Calculated properties

Calculations on HfCoNiSi3 (space group R3m) ((0001)-plane biaxial strain: +0.5%) with r2SCAN meta-GGA yield a volume of 14.5 Å³/atom. With DFT (PBEsol), we obtain for LaEr2NC2 (space group P-3m1) a volume of 15.8 Å³/atom. With HSE06 hybrid DFT, we obtain for anti-K2NiF4-type K4OBr2 a volume of 32.0 Å³/atom. Experimentally, K4OBr2 (I4/mmm) has a volume of 31.25 Å³/atom (diffraction). Calculations on PtZnAg2 (space group P4mm) with MACE-MPA-0 (machine-learned potential) yield a volume of 16.4 Å³/atom. With DFT (PBEsol), we obtain for SnSiO4 (space group Cmmm) ((001)-plane biaxial strain: -3%) a volume of 9.6 Å³/atom. Calculations on Zn2OS (space group I-42d) ((100)-plane biaxial strain: -2.4%) with r2SCAN meta-GGA yield a volume of 15.0 Å³/atom. Calculations on MoAlB4 (space group P6/mmm) (-2.4% uniaxial strain along [1-100]) with DFT-LDA yield a volume of 8.2 Å³/atom. With DFT-LDA, we obtain for ZnSnO3 (space group Amm2) a volume of 15.9 Å³/atom. Calculations on Cd3GeI8 (space group R-3m) ((0001)-plane biaxial strain: -0.5%) with rVV10 yield a volume of 36.5 Å³/atom. Calculations on Ba4GeP (space group P4/mmm) with r²SCAN+SOC yield a volume of 40.3 Å³/atom. With r2SCAN meta-GGA, we obtain for YLu3Zn2In2 (space group I4mm) a volume of 23.1 Å³/atom. Calculations on Li3BiS4 (space group I-42m) with PET-MAD-S 1.6 (machine-learned potential) yield a volume of 22.5 Å³/atom.